Q: What does DFT (PBEsol) give for a neutral W vacancy in MnWN2 in P63/mmc (32-atom cell)?
A: The average displacement of first-nearest-neighbor atoms away from the defect site is 0.058 angstrom and the maximum change in position of a host atom is 0.278 angstrom.

Task: estimate the MACE-MPA-0+D3(BJ) (machine-learned potential) result for SrSnS3 in No. 148.
Answer: mean atomic volume 25.4 Å^3/atom

Task: estimate the BEEF-vdW result for Eu3GaO6 in No. 36.
Answer: maximum local spin moment 6.070 Bohr magnetons

Q: What does r2SCAN+rVV10 give for Ba substituting for Y in YVO3 in Pnma (12.5% Ba)?
A: The theoretical electronic gap between occupied and empty levels is 0.000 eV.

Task: estimate the PET-MAD-S 1.6 (machine-learned potential) result for a neutral Ga-site vacancy (V_Ga) (site 3 of 3) in Sr2ZnGa4Ge3 in No. 115 (30-atom supercell, elemental reference states).
Answer: formation energy 0.59 eV

Q: What does HSE06+D3(BJ) give for Se on the S site (Se_S) (site 8 of 8) in HfZr2TiS8 in No. 1 (1 in every 16 substituted) (remark: doubtful: the cell isn't fully relaxed)?
A: The ΔE_sub is 0.55 eV.

Q: What does r2SCAN meta-GGA give for the (001) facet of ordered Hf0.6Ti0.4N in No. 139 (slab thickness = 11.0 Å)?
A: The mean nearest-neighbour distance is 2.156 angstrom, the separation of the film's two opposite outermost atomic planes is 8.946 angstrom and the shortest interatomic contact is 2.082 angstrom.

Q: What does r2SCAN meta-GGA give for Bi on the Sb site (Bi_Sb) (site 2 of 2) in ordered GaAs0.75Sb0.25 in No. 8 (1 in every 6 substituted)?
A: The cell parameter a is 7.097 angstrom, the cell parameter along the b axis is 4.097 angstrom, the lattice constant c is 26.93 angstrom, the average of the 4 shortest interatomic distances from the doping site is 2.654 angstrom and the relative change in volume per atom is 0.446 %.

Q: What does r2SCAN meta-GGA give for ordered CoGe1.5Si0.5 in No. 39?
A: The DOS within ~0.4 eV of EF is 0.358 states/eV per atom.

Task: estimate the r2SCAN+D3(BJ) result for neutral antisite Ge on the Rh sublattice (Ge_Rh) (site 3 of 3) in Sc6Rh5Ge in No. 71 (24 atoms per supercell).
Answer: DOS within ~0.4 eV of EF 0.503 states/eV per atom

Task: estimate the r2SCAN meta-GGA result for the (010) facet of ordered Sc0.6Ga0.4N in No. 71 (slab thickness = 8.9 Å).
Answer: ionization energy 4.22 eV

Q: What does WC give for Pt (platinum) in No. 139?
A: The DOS within ~0.2 eV of EF is 1.128 states/eV per atom and the average band velocity magnitude at EF is 6.553 10⁵ m/s.

Q: What does r2SCAN meta-GGA give for Ag on the Sb site (Ag_Sb) (site 2 of 2) in GeSb2Te4 (GST124) in No. 160 (1 in every 8 substituted) (remark: doubtful: it includes the strain energy of another functional's geometry)?
A: The ΔE_sub is 0.44 eV.

Task: estimate the r2SCAN+D3(BJ) result for Ge on the Nb site (Ge_Nb) in 2H-niobium disulfide (1 in every 8 substituted).
Answer: cell parameter a 3.358 angstrom, lattice constant c 11.98 angstrom, average of the 6 shortest interatomic distances from the doping site 2.515 angstrom and relative change in volume per atom 1.742 %

Task: estimate the HSE06 hybrid DFT result for Hg on the In site (Hg_In) in double perovskite Ba2InSbO6 (1 in every 4 substituted).
Answer: theoretical electronic gap between occupied and empty levels 0.000 eV

Task: estimate the r2SCAN+SOC result for the (10-11) facet of BaZn2Bi2 in No. 164 (slab thickness = 7.2 Å) (remark: doubtful: it includes the strain energy of another functional's geometry).
Answer: surface energy σ 0.25 J/m^2

Task: estimate the DD-RSH-CAM result for Ru on the Cd site (Ru_Cd) in rock salt cadmium sulfide (1 in every 27 substituted) (remark: doubtful).
Answer: net spin magnetisation per cell 0.000 Bohr magnetons and maximum local spin moment 0.000 Bohr magnetons

Task: estimate the rVV10 result for Er on the Bi site (Er_Bi) in tetradymite (Bi2Te2S) (1 in every 14 substituted).
Answer: cell parameter a 4.331 angstrom, lattice constant c 30.24 angstrom, average of the 6 shortest interatomic distances from the doping site 2.962 angstrom and relative change in volume per atom -0.422 %

Task: estimate the MACE-MPA-0 (machine-learned potential) result for the (100) facet of SrCo2Ga5 in No. 71 (slab thickness = 9.9 Å).
Answer: surface energy σ 1.00 J/m^2

Q: What does HSE06 hybrid DFT give for the (010) facet of Au3In4Sb2 in No. 71 (slab thickness = 4.7 Å) (remark: doubtful: it includes the strain energy of another functional's geometry)?
A: The surface energy σ is 0.44 J/m^2.

Q: What does PET-MAD-S 1.6+D3(BJ) (machine-learned potential) give for YInSeS2 in No. 8?
A: The formation energy referenced to the P3m1 phases of YInSe3 and YInS3 is 28.13 meV/atom.

Q: What does r2SCAN meta-GGA give for cubic BaZrO3 in Pm-3m?
A: The theoretical max. energy gap near EF is 3.732 eV and the theoretical electronic gap between occupied and empty levels is 3.732 eV.
In the lab, it shows a band gap of 4.76 eV (cubic perovskite, UV-visible transmittance).

Q: What does DFT (PBEsol) give for SrCa2LaIr in No. 123?
A: The C33 is 107.2 GPa, the C44 is 16.86 GPa and the ν_VRH is 0.275.

Task: estimate the r2SCAN meta-GGA result for the (110) facet of Sc3Ru2Au in No. 123 (slab thickness = 9.2 Å).
Answer: mean nearest-neighbour distance 2.710 angstrom, separation of the film's two opposite outermost atomic planes 6.990 angstrom and shortest interatomic contact 2.600 angstrom

Q: What does DFT (PBEsol) give for a neutral Ge-site vacancy (V_Ge) (site 1 of 4) in Y4Ge7 in No. 4 (44 atoms per supercell)?
A: The theoretical electronic gap between occupied and empty levels is 0.000 eV.

Q: What does DFT (PBEsol) give for BaSn2Te3 in No. 164?
A: The mean atomic volume is 34.7 Å^3/atom.

Task: estimate the HSEsol result for the (100) facet of Zr4N3 in No. 139 (slab thickness = 6.8 Å).
Answer: theoretical band gap 0.00 eV

Q: What does r2SCAN meta-GGA give for NaCuP6O16 in No. 12 (remark: doubtful: the cell and its end members may not have kept one structure)?
A: The formation energy referenced to the C2/m phases of NaP3O8 and CuP3O8 is 14.00 meV/atom.

Task: estimate the DFT (PBEsol) result for a neutral Bi vacancy in Bi2FeAlO6 in R-3 (40-atom cell, from the pure elements) (remark: not the ground state).
Answer: formation energy 3.01 eV

Q: What does DFT (PBEsol) give for Pb4Cd2TeSSe4 in No. 5 (remark: doubtful: it relaxed to a cell whose proportions differ from the given one's by over 8%)?
A: The formation energy referenced to the Imm2 phases of Pb2CdSSe2 and Pb2CdTeSe2 is 0.447 meV/atom.

Q: What does HSE06 hybrid DFT give for the (11-20) facet of YPd2Sb in No. 194 (slab thickness = 11.3 Å) (remark: doubtful: it includes the strain energy of another functional's geometry)?
A: The surface energy σ is 1.16 J/m^2.

Task: estimate the DFT (PBEsol) result for CoMg4Zn4 in No. 174 (remark: doubtful: the cell and its end members may not have kept one structure).
Answer: formation energy referenced to the P-62m phases of CoZn8 and CoMg8 -7.733 meV/atom